Computed values

BeCu4Er (R3m, no. 160), (11-20) facet / DFT (r2SCAN) / workfunction: 3.81 eV
BaPdSi (P213), (100) surface / DFT (r2SCAN) / workfunction: 2.90 eV
LaMg4Cu2 (P42/mnm), (100) surface / DFT (r2SCAN) / workfunction: 3.06 eV
Hf4O (P2/m, no. 10), (001) facet / r2SCAN+rVV10 / workfunction: 4.16 eV
GaZn2Ba3 (C2/c, no. 15), (100) facet / DFT-PBEsol / workfunction: 2.45 eV
Y3GeN2 (C2/m, no. 12), (51-1) facet / DFT (r2SCAN) / workfunction: 2.80 eV
Nowotny phase Nb5Si3N, (21-32) facet / DFT (r2SCAN) / workfunction: 4.08 eV
Co13Ir2 (P-1), (1-21) surface / DFT (r2SCAN) / workfunction: 5.13 eV
Cu2MoBr6 (R-3), (10-17) surface / r2SCAN+rVV10 / workfunction: 6.04 eV
Sc5As4Te (Immm, no. 71), (001) facet / DFT (LDA) / workfunction: 3.86 eV
In2Mg4N (I4_1/amd, no. 141), (103) facet / DFT (r2SCAN) / workfunction: 3.65 eV
Hf3Zr2Ge3 (Cmcm), (011) surface / DFT (r2SCAN) / workfunction: 3.78 eV
Magnéli phase V6O11, (001) facet / r2SCAN+rVV10 / workfunction: 4.76 eV
Ga3CuTa2 (P6_3/mmc, no. 194), (11-20) facet / DFT-PBEsol / workfunction: 4.52 eV
DyNd3 (P6_3/mmc, no. 194), (0001) facet / r2SCAN+rVV10 / workfunction: 3.42 eV
Ni2Sn (P63/mmc), (11-20) surface, no spin / r2SCAN+rVV10 / workfunction: 4.71 eV
GaPd5As (P4/mmm, no. 123), (111) facet / DFT (r2SCAN) / workfunction: 4.76 eV
GaZr3C (Cmcm, no. 63), (130) facet / DFT (r2SCAN) / workfunction: 3.75 eV
Rh7Y4As6 (Im-3m, no. 229), (211) facet / DFT (r2SCAN) / workfunction: 3.67 eV
CaZrNi2As2 (P63/mmc), (0001) surface, no spin / r2SCAN+rVV10 / workfunction: 2.28 eV
CoIr4 (I4/m), (130) surface / DFT (r2SCAN) / workfunction: 4.87 eV
Zr6ON (R-3, no. 148), (0001) facet / DFT (r2SCAN) / workfunction: 4.09 eV
U3Ge (Pm-3m), (221) surface / DFT (r2SCAN) / workfunction: 3.18 eV
AlAuV6 (Pm-3, no. 200), (312) facet / DFT (r2SCAN) / workfunction: 3.92 eV
Ga9Ni2Ca3 (Immm, no. 71), (031) facet, NSP calculation / r2SCAN+rVV10 / workfunction: 3.67 eV
SrHg2 (P6/mmm), (0001) surface / r2SCAN+rVV10 / workfunction: 3.61 eV
Sn4Ir7B3 (P6_3/m, no. 176), (12-30) facet / DFT (r2SCAN) / workfunction: 4.87 eV
TlPd2Li (I4/mmm, no. 139), (101) facet / DFT (r2SCAN) / workfunction: 3.32 eV
YMoN2 (Pnma), (012) surface / DFT (r2SCAN) / workfunction: 3.66 eV
YSc2Mg2 (I4/mmm), (101) surface / DFT (r2SCAN) / workfunction: 3.27 eV
TlY4S2 (Cmcm, no. 63), (023) facet / r2SCAN+rVV10 / workfunction: 3.22 eV
beryllium (Be) (P6_3/mmc, no. 194), (11-20) facet / DFT (r2SCAN) / workfunction: 4.15 eV; vs lab value: Be (P63/mmc): work function 4.98 eV